{"formula": "PtCoB2", "sg": "#38", "xc": "PBEsol", "volume [A^3/atom]": 9.1}
{"formula": "RbLuTe2", "sg": "P63/mmc", "xc": "PET-MAD-S 1.6 (machine-learned potential)", "G_Hill [GPa]": 20.89, "E_VRH [GPa]": 51.17, "c11 [GPa]": 59.88, "c12 [GPa]": 15.45, "c13 [GPa]": 17.80, "c33 [GPa]": 56.90}
{"formula": "Ba2H2BrI", "sg": "#99", "xc": "LDA", "remark": "without LO-TO splitting", "highest optical phonon frequency at Γ [cm^-1]": 849}
{"formula": "ZnCd3Hg2Se4Te2", "sg": "Cm", "xc": "MACE-MPA-0 (machine-learned potential)", "volume [A^3/atom]": 31.3}
{"formula": "SnMo3S5Te3", "sg": "P3m1", "xc": "HSE06+D3(BJ)", "K0 [GPa]": 53}
{"formula": "Cd3PCl3", "sg": "Pm", "observed": "Cd3PCl3 (phase not stated): optical gap 2.7 eV (UV-visible absorption)", "xc": "RS-DDH", "calculated Eg [eV]": 2.85}
{"formula": "MgCaAsH", "sg": "#129", "xc": "LDA+SOC", "volume [A^3/atom]": 17.0}
{"formula": "ordered Sc0.75In0.25N", "sg": "#221", "case": "at a pressure of 3 GPa", "xc": "PET-OMat-S (machine-learned potential)", "volume [A^3/atom]": 11.8}
{"formula": "PtTi2S4Se2", "sg": "#156", "xc": "r2SCAN+D3(BJ)", "remark": "without LO-TO splitting", "highest optical phonon frequency at Γ [cm^-1]": 373}
{"formula": "K2CaIBr3", "sg": "Cm", "case": "+3% uniaxial strain along [010]", "xc": "r2SCAN", "longest center-to-vertex distance in the I coordination polyhedron [angstrom]": 3.104, "average transverse strain [%]": -0.904}
{"formula": "La4N3", "sg": "#139", "xc": "HSE06", "calculated Eg [eV]": 0.00}
{"formula": "Sn2AsI", "sg": "R-3m", "xc": "r2SCAN", "enthalpy of formation [eV atom⁻¹]": -0.21}
{"formula": "MgHgZn2O4", "sg": "Pmm2", "xc": "SCAN", "calculated minimum vertical band gap [eV]": 0.410}
{"formula": "delafossite PdCoO2", "sg": "R-3m", "observed": "resistivity 3.65 μΩ cm (in the basal plane, 300 K, four top contacts), resistivity 1070 μΩ cm (single crystal, along c, 300 K)", "xc": "r2SCAN", "basal-plane ρe-ph at 300 K [μΩ-cm]": 3.229, "phonon-limited resistivity along the c axis at 300 K [μΩ-cm]": 956.0, "electron-phonon coupling constant λ": 0.060, "electronic MFP λe (T = 300 K) [nm]": 49.32}
{"formula": "InY", "sg": "#63", "xc": "PET-OMat-S (machine-learned potential)", "softest optical mode frequency at q = 0 (negative if unstable) [cm^-1]": 57.67}
{"formula": "ordered W0.8Mo0.2N", "sg": "#187", "xc": "vdW-DF-C09", "volume [A^3/atom]": 10.2}
{"formula": "Y3RhAl3Ge2", "sg": "P-62m", "xc": "r2SCAN", "basal-plane ρe-ph at 300 K [μΩ-cm]": 46.35, "phonon-limited resistivity along the c axis at 300 K [μΩ-cm]": 37.06, "electron-phonon coupling constant λ": 0.292, "electronic MFP λe (T = 300 K) [nm]": 8.597}
{"formula": "YMgNO", "sg": "#123", "xc": "PBEsol", "c33 [GPa]": 355.8, "c44 [GPa]": 119.8, "Voigt-Reuss-Hill Poisson ratio ν_VRH": 0.205, "speed of sound (longitudinal, polycrystalline) [km s⁻¹]": 8.094, "vt (polycrystal) [km s⁻¹]": 4.928, "θD^el [K]": 698.2}
{"formula": "AlCo2Hf", "sg": "#139", "xc": "vdW-DF", "near-Fermi-level density of states (DOS, window half-width ≈ 0.4 eV) [states/eV per atom]": 0.528, "spin polarization near the Fermi level [%]": 35.81, "largest single-site spin moment (m_max) [μB]": 0.560}
{"formula": "Li2YSbTe4", "sg": "P2/m", "xc": "r2SCAN0", "calculated Eg [eV]": 2.05}
{"formula": "ordered Al1.5Ga0.5YN3", "sg": "#187", "xc": "MACE-MPA-0 (machine-learned potential)", "K0 [GPa]": 125}
{"formula": "Ag4Ti3", "sg": "#139", "xc": "HSE06", "calculated Eg [eV]": 0.00}
{"formula": "MnBa2TeO6", "sg": "#225", "case": "+1.5% equibiaxial strain in (001)", "observed": "unstrained MnBa2TeO6 (Fm-3m): ordered moment 4.34 μB (for Mn, 2.1 K, neutron powder diffraction)", "xc": "PBE0", "remark": "not the ground state", "largest single-site spin moment (m_max) [μB]": 4.403, "strain-induced change in total energy [meV atom⁻¹]": 3.538, "mean in-plane normal stress in the tension-positive convention [GPa]": 2.627}
{"formula": "AlMgPSe", "sg": "#160", "xc": "r2SCAN", "electron band mass [m0]": 0.38}
{"formula": "ZrAuGa2", "sg": "P4/mmm", "xc": "PBEsol", "electron-phonon resistivity at 300 K [μΩ-cm]": 17.5}
{"formula": "AlCu", "sg": "#221", "case": "+2.4% equibiaxial strain in (001)", "xc": "BEEF-vdW", "remark": "doubtful", "strain-induced change in total energy [meV atom⁻¹]": -8.912}
{"formula": "CdPbBr2I2", "sg": "#12", "xc": "HSE06+D3(BJ)", "softest optical mode frequency at q = 0 (negative if unstable) [cm^-1]": 31.69}
{"formula": "NiLaP", "sg": "#109", "xc": "LDA", "volume [A^3/atom]": 18.1}
{"formula": "BiScS3", "sg": "#161", "case": "-0.8% [1-100] uniaxial strain", "xc": "HSE06", "volume [A^3/atom]": 23.9}
{"formula": "SnZnZr4", "sg": "#97", "xc": "PET-OMat-S (machine-learned potential)", "c44 [GPa]": 62.86, "Voigt-Reuss-Hill Poisson ratio ν_VRH": 0.293, "speed of sound (longitudinal, polycrystalline) [km s⁻¹]": 4.847, "vt (polycrystal) [km s⁻¹]": 2.623, "θD^el [K]": 312.3}
{"formula": "ZnSrOTe", "sg": "#36", "xc": "r2SCAN", "volume [A^3/atom]": 23.7}
{"formula": "InFe2Ta", "sg": "#225", "xc": "RPA@r2SCAN", "enthalpy of formation [eV atom⁻¹]": -0.02}